DFT results

[PET-OMAD-S (machine-learned potential)] V4CrFe [P4/mmm, #123], biaxial ε∥ = +1%, (001) plane: volume = 12.2 Å³/atom
[MACE-MPA-0+D3(BJ) (machine-learned potential)] SrCd5O6 [C2/m, #12]: volume = 13.8 Å³/atom
[MACE-MPA-0+D3(BJ) (machine-learned potential)] Cu2Bi2O2SSe [P4mm, #99], uniaxial strain ∥ [001]: +2.4%: volume = 16.5 Å³/atom
[HSE06] LaHfGe [Fmmm, #69]: volume = 25.4 Å³/atom
[PBEsol] Zn4SeS2Te [Cm, #8], uniaxial strain ∥ [100]: +2.4%: volume = 22.3 Å³/atom
[rMS-RPBEl] CoFeB2 [Amm2, #38] (remark: doubtful): volume = 7.8 Å³/atom
[PET-OMat-S (machine-learned potential)] V4NbSi4 [I4/m]: volume = 14.4 Å³/atom
[rSCAN] TiZn2Sb [I-4m2, #119]: volume = 16.9 Å³/atom
[MACE-MPA-0 (machine-learned potential)] Ga4In2PSb5 [P3m1, #156]: volume = 30.3 Å³/atom
[r2SCAN] FeAsTe [P21/c]: volume = 17.9 Å³/atom
[PBEsol] RbCd4P2As [R-3m, #166], biaxial ε∥ = +0.5%, (0001) plane: volume = 25.3 Å³/atom
[r²SCAN+rVV10] Cs2KZrOH5 [I4mm, #107]: volume = 20.1 Å³/atom
[r2SCAN] Pb5Se3Te2 [Immm, #71], at 2 gigapascals: volume = 30.4 Å³/atom
[PET-OMAD-S (machine-learned potential)] half-Heusler LuNiSb [F-43m], at 8 GPa: volume = 18.5 Å³/atom [experiment: LuNiSb (F-43m) at ambient pressure: volume 20.04 Å³/atom (diffraction)]
[rigid-ion Morse (force field)] bridgmanite (MgSiO3) [Pnma, #62]: volume = 8.7 Å³/atom [experiment: volume 8.13 Å³/atom (diffraction)]
[vdW-DF2] RhPd3 [I4/mmm, #139]: volume = 16.7 Å³/atom